[HSE] SnSiP2 (I-42d, No. 122): calculated band gap = 0.0 eV
[HSE] rhombohedral double perovskite Ba2BiTaO6, 4 GPa: calculated band gap = 3.5 eV [lab value: Ba2BiTaO6 (R-3): band gap = 3.2 eV (film, 40 nm, optical absorption)]
[GGA-PBEsol] Sc4Ag2MgAl (R-3m, No. 166): calculated band gap = 0.0 eV
[GGA-PBEsol] HfZrCoSi2 (I-4m2): calculated band gap = 0.0 eV